Computed values

Task: estimate the DFT (PBEsol) result for CsH5P2O8 (space group P-1) ((100)-plane biaxial strain: -1.5%).
Answer: atomic volume 12.0 Å^3/atom
In the lab, unstrained CsH5P2O8 (P-1) shows a volume of 12.22 Å³/atom (diffraction).

Q: What does DFT (PBEsol) give for MnPtCo3Ni3 (space group Amm2)?
A: The ΔHf is -0.01 eV atom⁻¹.